First-principles data

At the DFT (r2SCAN) level, Ga12O17 (P63/mmc) shows an atomic volume of 11.9 Å^3/atom. At the r²SCAN+rVV10 level, Cs7AsTe2 (Cm) shows an atomic volume of 51.2 Å^3/atom. At the DFT (r2SCAN) level, orthorhombic Ni3Sb (Cmcm, orthorhombic) shows an atomic volume of 12.9 Å^3/atom. Experimentally, Ni3Sb (Pmmn) has a volume of 13.02 Å³/atom (diffraction). According to r²SCANh, monoclinic Cu16Mg8GeSi8Se23S8 (Cm, monoclinic) has an atomic volume of 21.1 Å^3/atom. According to DFT (r2SCAN), hexagonal zirconium(II) oxide has an atomic volume of 12.9 Å^3/atom. When ZrO (Fm-3m) is measured, the volume is 12.33 Å³/atom (diffraction). According to DFT (r2SCAN), tetragonal zirconium monosilicide (I41/amd, tetragonal) has an atomic volume of 17.6 Å^3/atom. Measurements on ZrSi (Cmcm) find a volume of 17.49 Å³/atom (diffraction). According to r²SCAN+rVV10, tetragonal Ni8PdCu (P4/m, tetragonal) has an atomic volume of 11.0 Å^3/atom. According to DFT (r2SCAN), tetragonal LaFe4P2 (P42/mnm, tetragonal) has an atomic volume of 14.9 Å^3/atom.